Simulation summary

alpha-Si2Sr by r2SCAN → volume per atom 23 Å³/atom; vs experiment: volume 23.26 Å³/atom (diffraction)
GaS3Sb(150) slab (Cmc21) by r2SCAN+rVV10 (remark: perhaps lowered by a distortion) → γ_surf 0.3 J m-2
melilite-type Be2GeHo2O7 by r2SCAN+rVV10 → mass density 6.92 g/cc, formation energy with respect to competing phases -10 meV/atom
BaCeN2 (P63/mmc) by the Bethe-Salpeter equation (on r2SCAN's bands) → BSE-calculated electron–hole binding energy of the lowest-lying spin-singlet exciton 0.071 eV, energy spacing from the lowest singlet exciton (S1) to the first nondark one 1 meV
F7O5V4 (P1) by Boltzmann equation in the hybrid HSE06 (remark: without scattering by spins) → lattice thermal conductivity anisotropy ratio κ_max/κ_min at 300 K (BTE, HSE06) 1.51, HSE06-BTE phonon thermal conductivity at 300 K, minimised over all directions 3.47 W/(m K), average lattice thermal conductivity at 300 K (HSE06) 4.4 W/(m K)
FeSi-type GeRu by r2SCANh → volume per atom 14 Å³/atom
AuNb2Se6 (C2/m) by r2SCAN+rVV10 → shear modulus G 20 GPa, modulus of elasticity 51 GPa
AsCuGeSe (Pmn21), temperature: 300 by Boltzmann equation in the hybrid HSE06 → phonon ⟨Γ/ω⟩ at 300 K (HSE06, BTE) 1.98 %, HSE06 BTE fraction of phonon thermal conductivity arising from intermode tunneling at 300 K 1.00 %